Calculated properties

Formula	Space group	Functional	Bulk modulus B0 [GPa]	measured
HfCo6P4	P-6m2	r²SCAN	227	-
norsethite BaMg(CO3)2	R-3c	r²SCAN	78	bulk modulus 66.2 GPa (single crystal, single-crystal X-ray diffraction in a diamond-anvil cell)
Sr3Zn2Si4	C2/m	r²SCAN	59	-
BaPd4Ga6	P-6m2	r²SCAN	102	-
Ba3Mg2Zn	P4/mmm	r²SCAN	18	-
Ho2Re3Si5	P4/mnc	r²SCAN	179	-
Pb4ZrTi3O12	I4mm	r²SCAN	81	-
Sc4HfAg3	P4/mmm	r²SCAN	85	-
CaGaSn	P63/mmc	r²SCAN	47	-
Sc4ZrPd	P4/mmm	r²SCAN	72	-
MnAl2AsO8	Cmmm	r²SCAN+U	230	-
orthorhombic MnAl6	-	r²SCAN	91	-